First-principles data

Within DFT (LDA), β-Co (-1% uniaxial strain along [001]) is found to have a mean atomic volume of 10.0 Å3/atom. When unstrained Co (Fm-3m) is measured, the volume is 11.13 Å³/atom (291 K, diffraction).

Within SCAN+rVV10, Ag3PS4 (space group I-42m, tetragonal) (-3% biaxial strain in the (001) plane, other dimensions held) is found to have a strain energy of 17.58 meV/atom and a ⟨σ∥⟩ (tension positive) of -4.779 GPa.

CsNa2AsSe4 (space group I-42m) was studied in PET-MAD-S 1.6+D3(BJ) (machine-learned potential) (remark: without LO-TO splitting), where its top zone-centre optical mode equals 285 cm-1.

Within vdW-DF2, AlBNP (space group C2/m, monoclinic) (at 15 GPa) is found to have a mean atomic volume of 12.2 Å3/atom.

Within DFT (r2SCAN), Co2NiAl5 (space group I4mm, tetragonal) (+2.4% uniaxial strain along [100]) is found to have a c of 11.96 Å, a ρ of 5.225 g cm⁻³, a ⟨dNN⟩ of 2.475 Å, a shortest Co–neighbor distance in the first coordination shell of 2.441 Å, a longest Co–neighbour distance in the first coordination sphere of 2.996 Å and a mean transverse normal strain of -1.028 %.

Within DFT (r2SCAN), Cd2Zn4STe2Se3 (space group Cm, monoclinic) (-3% biaxial strain in the (001) plane, other dimensions held) (remark: doubtful: two programs disagree under PBEsol) is found to have a strain energy of 21.79 meV/atom.

BeAl2P2 (space group P6_3/mmc, hexagonal) was studied in MACE-MPA-0 (machine-learned potential), where its min. optical phonon freq. at Γ (imag. as negative) equals -161.4 cm-1.

GaBr2I (space group C2/m, monoclinic) was studied in HSE06+D3, where its bulk modulus B equals 14 GPa.